With HSE, we obtain for FePdS2 [P-6m2] (-3% uniaxial strain along [0001]) a total magnetic moment per atom of 0.69 μB/atom.

With LMBJ, we obtain for Cd3ZnS2Te2 [Pm] a hole conductivity effective mass (directional harmonic mean) of 0.386 m0.

Calculations on beta-PbO [Pbcm] (+2% uniaxial strain along [010]) with r2SCAN+rVV10 yield a distance from O to its farthest first-shell neighbor of 2.463 Å and a mean transverse normal strain of -0.319 %.

Calculations on C4H5N3O2 [P1] (at 4.5 GPa) with HSE06+D3(BJ) yield a volume of 7.9 Å³ per atom. In the lab, C4H5N3O2 (P1) at ambient pressure shows a volume of 9.69 Å³/atom (105 K, diffraction).

Calculations on Ca2LaInSi [I4mm] with PET-MAD-S 1.6 (machine-learned potential) yield a G_VRH of 22.81 GPa, a VRH Young's modulus of 59.39 GPa, a c11 of 67.62 GPa, a c12 of 41.88 GPa, a c13 of 32.39 GPa and a c33 of 105.9 GPa.

With HSE, we obtain for Cu2NiSn [R3m] (at 2.5 GPa) a calculated band-gap energy of 0.00 eV.

Calculations on Y2S2Te [Immm] with r²SCAN yield a volume of 30.3 Å³ per atom.

Calculations on ScPtAu2 [P4/mmm] with HSE yield a heat of formation of -0.71 eV/atom.